First-principles data

a learned potential, on a structure that the potential relaxed and DFT didn't predicts that Ti5NbN4 (Pmmm) has a volume after relaxation with a machine-learning interatomic potential instead of DFT of 11.40 Å3/atom, a MLIP formation energy (MLIP-relaxed structure, no DFT relaxation) of -1.468 eV per atom and a MLP-predicted formation energy with respect to competing phases for a structure relaxed by the MLP only, without DFT of 43 meV per atom.

a learned potential, on a structure that the potential relaxed and DFT didn't predicts that trigonal potassium zirconium carbide (KZr6C2) (P-3m1) has a volume after relaxation with a machine-learning interatomic potential instead of DFT of 20.99 Å3/atom, a MLIP formation energy (MLIP-relaxed structure, no DFT relaxation) of -0.354 eV per atom and a MLP-predicted formation energy with respect to competing phases for a structure relaxed by the MLP only, without DFT of 149 meV per atom.

a learned potential, on a structure that the potential relaxed and DFT didn't predicts that trigonal Ti2BC (P-3m1) has a volume after relaxation with a machine-learning interatomic potential instead of DFT of 10.59 Å3/atom, a MLIP formation energy (MLIP-relaxed structure, no DFT relaxation) of -0.862 eV per atom and a MLP-predicted formation energy with respect to competing phases for a structure relaxed by the MLP only, without DFT of 46 meV per atom.

a learned potential, on a structure that the potential relaxed and DFT didn't gives orthorhombic Ti3Ta2Mo2PtB8 (Pmmm) a volume after relaxation with a machine-learning interatomic potential instead of DFT of 10.42 Å3/atom, a MLIP formation energy (MLIP-relaxed structure, no DFT relaxation) of -0.837 eV per atom and a MLP-predicted formation energy with respect to competing phases for a structure relaxed by the MLP only, without DFT of 36 meV per atom.

a learned potential, on a structure that the potential relaxed and DFT didn't predicts that BaLaSc4Au6Ge6 (P3) has a volume after relaxation with a machine-learning interatomic potential instead of DFT of 20.25 Å3/atom, a MLIP formation energy (MLIP-relaxed structure, no DFT relaxation) of -0.660 eV per atom and a MLP-predicted formation energy with respect to competing phases for a structure relaxed by the MLP only, without DFT of 115 meV per atom.

a learned potential, on a structure that the potential relaxed and DFT didn't predicts that HfZnAsN (R-3m) has a volume after relaxation with a machine-learning interatomic potential instead of DFT of 15.65 Å3/atom, a MLIP formation energy (MLIP-relaxed structure, no DFT relaxation) of -0.952 eV per atom and a MLP-predicted formation energy with respect to competing phases for a structure relaxed by the MLP only, without DFT of 106 meV per atom.

a learned potential, on a structure that the potential relaxed and DFT didn't predicts that KZnSiBO5 (Pna21) has a volume after relaxation with a machine-learning interatomic potential instead of DFT of 14.00 Å3/atom, a MLIP formation energy (MLIP-relaxed structure, no DFT relaxation) of -2.545 eV per atom and a MLP-predicted formation energy with respect to competing phases for a structure relaxed by the MLP only, without DFT of 105 meV per atom.

a learned potential, on a structure that the potential relaxed and DFT didn't gives orthorhombic Rb2PdBi intermetallic (Cmcm) a volume after relaxation with a machine-learning interatomic potential instead of DFT of 35.24 Å3/atom, a MLIP formation energy (MLIP-relaxed structure, no DFT relaxation) of -0.292 eV per atom and a MLP-predicted formation energy with respect to competing phases for a structure relaxed by the MLP only, without DFT of 77 meV per atom.

a learned potential, on a structure that the potential relaxed and DFT didn't gives rhombohedral TlBi2Te2Se2 (R-3m) a volume after relaxation with a machine-learning interatomic potential instead of DFT of 29.95 Å3/atom, a MLIP formation energy (MLIP-relaxed structure, no DFT relaxation) of -0.233 eV per atom and a MLP-predicted formation energy with respect to competing phases for a structure relaxed by the MLP only, without DFT of 57 meV per atom.

a learned potential, on a structure that the potential relaxed and DFT didn't predicts that orthorhombic thallium tantalum nitride (TlTaN2) (Pbca) has a volume after relaxation with a machine-learning interatomic potential instead of DFT of 17.94 Å3/atom, a MLIP formation energy (MLIP-relaxed structure, no DFT relaxation) of -0.464 eV per atom and a MLP-predicted formation energy with respect to competing phases for a structure relaxed by the MLP only, without DFT of 250 meV per atom.

a learned potential, on a structure that the potential relaxed and DFT didn't gives tetragonal Ti4TaW3Hg2 intermetallic (P4mm) a volume after relaxation with a machine-learning interatomic potential instead of DFT of 16.98 Å3/atom, a MLIP formation energy (MLIP-relaxed structure, no DFT relaxation) of -0.024 eV per atom and a MLP-predicted formation energy with respect to competing phases for a structure relaxed by the MLP only, without DFT of 128 meV per atom.

a learned potential, on a structure that the potential relaxed and DFT didn't gives WNiP6 (C2/m) a volume after relaxation with a machine-learning interatomic potential instead of DFT of 16.14 Å3/atom, a MLIP formation energy (MLIP-relaxed structure, no DFT relaxation) of -0.109 eV per atom and a MLP-predicted formation energy with respect to competing phases for a structure relaxed by the MLP only, without DFT of 234 meV per atom.

a learned potential, on a structure that the potential relaxed and DFT didn't predicts that hexagonal lanthanum zirconium zinc silicide (La17ZrZn18Si18) (P-62m) has a volume after relaxation with a machine-learning interatomic potential instead of DFT of 21.83 Å3/atom, a MLIP formation energy (MLIP-relaxed structure, no DFT relaxation) of -0.648 eV per atom and a MLP-predicted formation energy with respect to competing phases for a structure relaxed by the MLP only, without DFT of 30 meV per atom.

a learned potential, on a structure that the potential relaxed and DFT didn't gives rhombohedral indium vanadium iodide (InVI3) (R-3) a volume after relaxation with a machine-learning interatomic potential instead of DFT of 36.56 Å3/atom, a MLIP formation energy (MLIP-relaxed structure, no DFT relaxation) of -0.581 eV per atom and a MLP-predicted formation energy with respect to competing phases for a structure relaxed by the MLP only, without DFT of 76 meV per atom.

a learned potential, on a structure that the potential relaxed and DFT didn't predicts that TlSbO3 (P23) has a volume after relaxation with a machine-learning interatomic potential instead of DFT of 14.74 Å3/atom, a MLIP formation energy (MLIP-relaxed structure, no DFT relaxation) of -1.401 eV per atom and a MLP-predicted formation energy with respect to competing phases for a structure relaxed by the MLP only, without DFT of 24 meV per atom. Measurements on TlSbO3 (P6322) find a volume of 17.40 Å³/atom (diffraction).

a learned potential, on a structure that the potential relaxed and DFT didn't predicts that BaTa8C8 (P-42m) has a volume after relaxation with a machine-learning interatomic potential instead of DFT of 14.49 Å3/atom, a MLIP formation energy (MLIP-relaxed structure, no DFT relaxation) of -0.503 eV per atom and a MLP-predicted formation energy with respect to competing phases for a structure relaxed by the MLP only, without DFT of 190 meV per atom.